{"compound": "rhombohedral Li₄Ho₃ScTe₈", "space_group": "R-3m, rhombohedral", "method": "r2SCAN+rVV10", "mean atomic volume [Å³ per atom]": 27.4}
{"compound": "ZnTa2O6", "space_group": "Pbcn", "method": "r2SCANh", "mean atomic volume [Å³ per atom]": 11.2, "experiment": "volume 11.32 Å³/atom (diffraction)"}